First-principles data

With rSCAN, we obtain for a neutral Hf interstitial in HfWN (space group P31m) (27-atom cell, from the pure elements) (remark: doubtful: it includes the strain energy of another functional's geometry) a formation energy of 8.3 eV. Calculations on S₅SeSn₃ (space group P3m1, no. 156) with DFT-LDA yield a shear modulus (Hill average) of 25.10 GPa, a Young's modulus (Hill average) of 62.66 GPa, an elastic constant C11 of 135.9 GPa and an elastic constant C12 of 36.79 GPa. With vdW-DF-cx, we obtain for In₅P₄Sb (112̄0) (space group R3m, no. 160) (t_film = 4.2 Å) (remark: doubtful: it includes the strain energy of another functional's geometry) a surface energy of 0.6 J/m2. With vdW-DF, we obtain for hexagonal Laves phase Os₂Y (101̄0) (t_film = 9.1 Å) a density of states within about 0.2 eV of the Fermi level of 1.275 states/eV per atom. Calculations on Te replacing As in AlAsGaSb (space group R3m, no. 160) (site fraction 1/7) with PET-OMAD-S (machine-learned potential) yield a substitution energy of 0.2 eV. With SevenNet-l3i5+D3(BJ) (machine-learned potential), we obtain for HgMg₂Se₄Zn (space group Cm, no. 8) a formation energy of -0.8 eV/atom. With HSE06 hybrid DFT, we obtain for a 2D sheet of anhydrous magnesium chloride (space group Pmma, no. 51) (layer count 2) a calculated smallest direct gap of 5.934 eV. In the lab, bulk MgCl2 (R-3m) shows a band gap of 9.2 eV. Calculations on BiSbTe₃ (space group P2/m, no. 10) with DFT-LDA (remark: doubtful: the gap is so narrow that the bands may be crossed or inverted) yield a calculated smallest direct gap of 0.069 eV. With SCAN, we obtain for BrKO₃ (112̄0) (space group R3m, no. 160) (t_film = 6.0 Å) an ionization potential of 7.1 eV. With DFT (PBEsol), we obtain for O replacing C in CNNbTa (space group P3m1, no. 156) (site fraction 1/9) a lattice constant a of 2.969 Å, a lattice constant c of 5.713 Å, a mean distance from the doped site to its 6 nearest neighbours of 2.252 Å and a change in volume per atom of -0.304 %. Calculations on orthorhombic ClNaO₄ (space group Cmcm, no. 63) with HSE06@PBE yield a calculated smallest direct gap of 8.132 eV. Calculations on α-cristobalite silicon(IV) oxide (001) (space group P4₁2₁2, no. 92) (t_film = 8.8 Å) with HSE06 hybrid DFT yield an ionization potential of 9.3 eV. In the lab, SiO2 (amorphous) shows an ionisation energy of 9.4 eV. With LDA (VWN), we obtain for Cu3Au-type MnPt₃ (111) (t_film = 11.3 Å) (remark: doubtful: it includes the strain energy of another functional's geometry) a surface energy of 2.2 J/m2. With PW91, we obtain for ScGaF6 (space group R-3) (remark: doubtful) a hole mass (harmonic mean over directions) of 4.445 m_e. Calculations on the (010) surface of SnGeSb2Te5 (space group Cm) (9.3 Å film) with PET-OMAD-S (machine-learned potential) yield a surface energy of 0.2 J/m2. With rev-vdW-DF2, we obtain for BiGeSbTe₄ (space group C2/m, no. 12) a mean spacing of the layers of 13.76 Å. Calculations on a neutral Cd vacancy in BaCd₂Sb₂ (space group P3̄m1, no. 164) (30-atom supercell, referenced to the pure elements) with DFT (PBE) yield a formation energy of 1.6 eV. Calculations on a (001)-oriented slab of zinc tungsten oxide (around 7 angstroms thick, outermost oxygen swapped out for selenium) with HSE06 hybrid DFT yield a calculated smallest direct gap of 1.159 eV. Calculations on epsilon-Ag3Sn (space group Pmmn) with DFT (PBE) yield a lattice constant a of 4.877 Å, a lattice constant b of 6.057 Å, a lattice constant c of 5.260 Å, a density of 9.455 g/cm³, a mean distance to the nearest neighbour of 2.986 Å and a shortest distance between two atoms of 2.981 Å. Experiment gives it a = 4.78, b = 5.968, c = 5.184 Å (diffraction, on the paper's own axes) and a density of 9.93 g/cm³ (Cu3Ti type (oP8)). Calculations on a 2D sheet of aluminum oxide chloride (space group Pmmn, no. 59) (layer count 2) with r2SCAN+D3(BJ) yield an electron affinity of 1.3 eV. With DFT (PBEsol), we obtain for YSiGeTaO8 (space group I-4) (remark: doubtful) a mean distance from Ge to its 4 nearest neighbours of 1.778 Å. With DFT (PBEsol), we obtain for Al₃As₄In (space group I4/mmm, no. 139) a lattice constant a of 5.371 Å and a lattice constant c of 10.74 Å. Calculations on MoO₉W₂ (space group Cmmm, no. 65) with PET-OMat-S (machine-learned potential) yield a volume of 15 Å³/atom. With r2SCAN meta-GGA, we obtain for the (100) surface of NbWO4 (space group Cmmm) (7.0 Å film) a surface energy of 1.5 J/m2.